At the DFT (r2SCAN) level, La2PdZn (P21/m) shows a cell parameter a of 6.109 Å, a b-axis lattice constant of 4.715 Å, a cell length c of 8.005 Å, a ρ of 7.001 g/cm³, a mean nearest-neighbour distance of 2.914 Å and a conventional-cell β of 112.3 deg.
According to r2SCAN+D3(BJ), ordered MoSe1.8Te0.2 (Cm) has a cell parameter a of 13.29 Å, a b-axis lattice constant of 3.329 Å, a cell length c of 14.98 Å, a ρ of 6.940 g/cm³, a mean nearest-neighbour distance of 2.536 Å and a conventional-cell β of 107.9 deg.
According to DFT-PBEsol, As substituting for Te (4-fold site) in CsAlTe2 (C2) (1 in 16) has a cell parameter a of 13.66 Å, a b-axis lattice constant of 8.027 Å, a cell length c of 6.628 Å, a mean dopant–neighbour distance over the 2 closest atoms of 2.445 Å and a relative variation of the volume per atom of -1.185 %.
At the r2SCAN+D3(BJ) level, iodine replacing sulfur (site 1 of 2) in 4Hb-TaS2 (P63/mmc) (1 in 24) shows a cell parameter a of 3.356 Å, a cell length c of 24.15 Å, a mean dopant–neighbour distance over the 3 closest atoms of 2.920 Å and a relative variation of the volume per atom of 2.601 %.
At the r2SCAN+D3(BJ) level, phosphorus replacing antimony (site 3 of 4) in Bi2Sb4Se4Te5 (P1) (1 in 8) shows a cell parameter a of 4.189 Å, a b-axis lattice constant of 10.42 Å, a cell length c of 11.08 Å, a mean dopant–neighbour distance over the 6 closest atoms of 2.944 Å and a relative variation of the volume per atom of -1.001 %.
According to DFT (r2SCAN), NbMoPtAl5 (Pmm2) has a cell parameter a of 3.698 Å, a b-axis lattice constant of 3.781 Å, a cell length c of 8.740 Å, a ρ of 7.050 g/cm³, a mean nearest-neighbour distance of 2.653 Å and an avg. distance from Mo to its 12 NNs of 2.785 Å.
At the r2SCAN+D3(BJ) level, antimony replacing tellurium in ordered SnS1.5Te0.5 (P3m1) (1 in 4) shows a cell parameter a of 3.724 Å, a cell length c of 12.53 Å, a mean dopant–neighbour distance over the 3 closest atoms of 2.938 Å and a relative variation of the volume per atom of -0.512 %.
According to DFT-PBEsol, Sr2Lu2CP2 (P-6m2) (under -0.75% of biaxial strain in the (0001) plane (on the ordered crystal's own axes)) has a cell parameter a of 4.024 Å and a cell length c of 12.46 Å.
According to DFT (r2SCAN), Co4PtNi3 (R3m) has a cell parameter a of 2.543 Å and a cell length c of 49.13 Å.
According to DFT (r2SCAN), Ba3Sn5 (Cmcm) has a cell parameter a of 11.11 Å, a b-axis lattice constant of 9.134 Å and a cell length c of 11.22 Å. In experiments on it, a = 10.995, b = 8.987, c = 11.176 Å (on the paper's own axes).
At the DFT (r2SCAN) level, platinum replacing nickel (site 1 of 3) in Fe3Co4Ni5 (P2/m) (1 in 10) shows a cell parameter a of 5.006 Å, a b-axis lattice constant of 3.569 Å, a cell length c of 7.861 Å, a mean dopant–neighbour distance over the 12 closest atoms of 2.559 Å and a relative variation of the volume per atom of 2.431 %.
At the hybrid DFT (HSE06) level, BeZn2Te3 (Imm2) shows a cell parameter a of 4.214 Å, a b-axis lattice constant of 12.65 Å, a cell length c of 5.994 Å, a ρ of 5.433 g/cm³, a mean nearest-neighbour distance of 2.516 Å and a shortest interatomic distance of 2.439 Å.
According to hybrid DFT (HSE06), InGa2BAs4 (Cm) has a cell parameter a of 13.09 Å, a b-axis lattice constant of 3.909 Å, a cell length c of 6.844 Å, a ρ of 5.429 g/cm³, a mean nearest-neighbour distance of 2.293 Å and a conventional-cell β of 99.44 deg.
According to DFT-PBEsol, Ti5Co4Pd (P4/mmm) has a cell parameter a of 2.889 Å and a cell length c of 15.77 Å.
According to hybrid DFT (HSE06), C substituting for O (4-fold site) in perovskite YGaO3 (Pnma) (1 in 24) has a cell parameter a of 5.550 Å, a b-axis lattice constant of 7.586 Å, a cell length c of 5.269 Å, a mean dopant–neighbour distance over the 4 closest atoms of 2.229 Å and a relative variation of the volume per atom of 1.378 %.
According to DFT (r2SCAN), cadmium replacing scandium in Sc3TiN4 (Pm-3m) (16.7% Cd) has a cell parameter a of 4.490 Å, a mean dopant–neighbour distance over the 6 closest atoms of 2.331 Å and a relative variation of the volume per atom of 3.790 %.
According to r2SCAN+rVV10, RuI3 (P63/mcm) has a cell parameter a of 6.973 Å and a cell length c of 6.145 Å. In the lab, RuI3 (P63/mcm) shows a = 6.982, c = 6.231 Å (hexagonal).
According to DFT (r2SCAN), antimony replacing tellurium (site 2 of 5) in ordered Cd0.6Hg0.4Te (Cm) (1 in 15) has a cell parameter a of 15.39 Å, a b-axis lattice constant of 4.645 Å, a cell length c of 11.34 Å, a mean dopant–neighbour distance over the 4 closest atoms of 2.747 Å and a relative variation of the volume per atom of -0.378 %.
According to DFT-PBEsol, a slab cut parallel to the (110) plane of Tl5BiTe4 (about 9 Å thick (on the ordered crystal's own axes)) has a cell parameter a of 8.007 Å, a b-axis lattice constant of 10.19 Å, a mean nearest-neighbour distance of 3.075 Å and a geometric thickness (center to center of the outermost atoms) of 7.974 Å.
At the DFT (r2SCAN) level, silicon replacing gallium (4-fold site) in Ca2AgGa3Al4 (C222) (1 in 9) shows a cell parameter a of 6.014 Å, a b-axis lattice constant of 6.010 Å, a cell length c of 11.02 Å, a mean dopant–neighbour distance over the 4 closest atoms of 2.562 Å and a relative variation of the volume per atom of -0.291 %.
At the DFT (r2SCAN) level, magnesium replacing aluminum (site 1 of 4) in InAl4P2As3 (Imm2) (1 in 12) shows a cell parameter a of 4.002 Å, a b-axis lattice constant of 4.026 Å, a cell length c of 28.73 Å, a mean dopant–neighbour distance over the 4 closest atoms of 2.545 Å and a relative variation of the volume per atom of 1.060 %.
According to DFT (r2SCAN), cobalt replacing rhodium in LaRhIn2 (Cmcm) (1 in 8) has a cell parameter a of 4.587 Å, a b-axis lattice constant of 10.11 Å, a cell length c of 7.959 Å, a mean dopant–neighbour distance over the 7 closest atoms of 2.742 Å and a relative variation of the volume per atom of -0.613 %.
At the DFT (r2SCAN) level, carbon replacing phosphorus (8-fold site) in Sr3Cd2P4 (C2/m) (1 in 16) shows a cell parameter a of 16.07 Å, a b-axis lattice constant of 4.341 Å, a cell length c of 6.886 Å, a mean distance between the dopant and the closest atom of 1.811 Å and a relative variation of the volume per atom of -1.034 %.
According to hybrid DFT (HSE06), Ca3SiO (Imma) has a cell parameter a of 6.654 Å, a b-axis lattice constant of 9.413 Å, a cell length c of 6.678 Å, a ρ of 2.610 g/cm³, a mean nearest-neighbour distance of 2.510 Å and an avg. distance from Si to its 12 NNs of 3.334 Å. Measurements on Ca3SiO (Imma) find a = 6.67, b = 9.43, c = 6.67 Å (powder X-ray diffraction, on the paper's own axes).
At the DFT (r2SCAN) level, V2NbTa2C5 (R-3m) shows a cell parameter a of 3.094 Å and a cell length c of 37.30 Å.
At the DFT-PBEsol level, rhodium replacing iron in InFeF3 (Pm-3m) (1 in 7) (remark: doubtful) shows a cell parameter a of 4.158 Å, a mean dopant–neighbour distance over the 6 closest atoms of 2.303 Å and a relative variation of the volume per atom of 1.826 %.
According to DFT (r2SCAN), 4H hexagonal Ag has a cell parameter a of 2.902 Å and a cell length c of 9.498 Å. Experiment gives Ag (P63/mmc) a = 2.886, c = 10 Å (diffraction).
At the DFT (r2SCAN) level, Br substituting for Te (site 2 of 3) in Mg2Cd3Se2Te3 (Cm) (1 in 9) shows a cell parameter a of 14.90 Å, a b-axis lattice constant of 4.455 Å, a cell length c of 11.02 Å, a mean dopant–neighbour distance over the 4 closest atoms of 2.906 Å and a relative variation of the volume per atom of 0.524 %.
At the DFT (r2SCAN) level, bromine replacing chlorine (6-fold site) in Li6FeCl8 (Fm-3m) (12.5% Br) shows a cell parameter a of 10.30 Å, a mean dopant–neighbour distance over the 6 closest atoms of 2.636 Å and a relative variation of the volume per atom of 3.186 %.
At the rVV10 level, iodine replacing selenium (site 6 of 8) in TiVSn2Se8 (P1) (1 in 16) shows a cell parameter a of 3.763 Å, a b-axis lattice constant of 6.788 Å, a cell length c of 12.56 Å, a mean dopant–neighbour distance over the 3 closest atoms of 2.974 Å and a relative variation of the volume per atom of 3.276 %.
According to DFT (r2SCAN), titanium replacing tungsten in W2RhCo (I4/mmm) (1 in 16) has a cell parameter a of 3.801 Å, a cell length c of 7.633 Å, a mean dopant–neighbour distance over the 12 closest atoms of 2.704 Å and a relative variation of the volume per atom of -0.041 %.
At the DFT (r2SCAN) level, cadmium replacing magnesium in BaMg2Ag4 (I4/mmm) (1 in 8) shows a cell parameter a of 7.359 Å, a cell length c of 5.782 Å, a mean dopant–neighbour distance over the 10 closest atoms of 3.029 Å and a relative variation of the volume per atom of -0.138 %.